Computed values

SnS, sheet by PBEsol -> unit-cell parameter a 4.033 angstrom, unit cell dimension b 4.112 angstrom, average distance from each atom to its closest neighbor 2.558 angstrom, height difference Δz between the highest and lowest atoms 2.844 angstrom, mean S–neighbor distance (3 nearest neighbors) 2.690 angstrom
In5AlN2Sb4 (Pm) by r2SCAN -> unit-cell parameter a 7.382 angstrom, unit cell dimension b 4.163 angstrom, unit-cell parameter c 10.27 angstrom
Cs2TeCl6 (Fm-3m) by LDA -> unit-cell parameter a 10.09 angstrom [expt.: a = 10.445 Å]
Li2CSe3 (P63/mcm) by PBE -> unit-cell parameter a 6.169 angstrom, unit-cell parameter c 6.987 angstrom